With r2SCAN meta-GGA, we obtain for rhombohedral lithium vanadium oxide Li8VO6 (R-3, #148) (at 2.5 GPa) a volume per atom of 7.9 Å^3/atom.
With MACE-MPA-0 (machine-learned potential), we obtain for trigonal hafnium tantalum molybdenum carbide HfTaMoC3 (P-3m1, #164) (ordering with P-3m1 symmetry, 33% of pairs unlike) a volume per atom of 11.3 Å^3/atom.
With DFT (PBEsol), we obtain for orthorhombic tantalum niobium nitride TaNbN2 (Imm2, #44) a volume per atom of 10.6 Å^3/atom.
With DFT (PBE), we obtain for Al2PAs (P3m1) a volume per atom of 22.2 Å^3/atom.
With DFT (PBEsol), we obtain for tetragonal hafnium zirconium sulfide HfZr3S8 (I-42m, #121) a volume per atom of 20.1 Å^3/atom.
With PET-OMat-S (machine-learned potential), we obtain for orthorhombic magnesium cadmium zinc selenide MgCd2ZnSe4 (Imm2, #44) a volume per atom of 27.5 Å^3/atom.
With DFT (PBE), we obtain for ZrSiC2 (P3m1) (+3% uniaxial strain along [1-100]) a volume per atom of 13.7 Å^3/atom.
Calculations on cubic NaLaFeTaO6 (F-43m, #216) with DFT (PBEsol) yield a volume per atom of 11.3 Å^3/atom.
With DFT (PBE), we obtain for tetragonal barium calcium titanium oxide BaCaTi2O6 (P4/mmm, #123) (at 8 GPa) a volume per atom of 11.8 Å^3/atom.
With CHGNet 0.3.0 (machine-learned potential), we obtain for orthorhombic MnCoSi (Pnma) a volume per atom of 11.9 Å^3/atom. Measurements on MnCoSi (Pnma) find a volume of 12.34 Å³/atom (diffraction).
With PW91, we obtain for cubic Na3SbO4 (P-43n, #218) (under biaxial strain of -2% in the (111) plane) a volume per atom of 15.7 Å^3/atom. When unstrained Na3SbO4 (P2/c) is measured, the volume is 12.21 Å³/atom (diffraction).
Calculations on A-type Y2O3 (P-3m1, #164) with PET-OMat-S (machine-learned potential) yield a volume per atom of 13.7 Å^3/atom. Experiment gives Y2O3 (Ia-3) a volume of 14.81 Å³/atom (diffraction).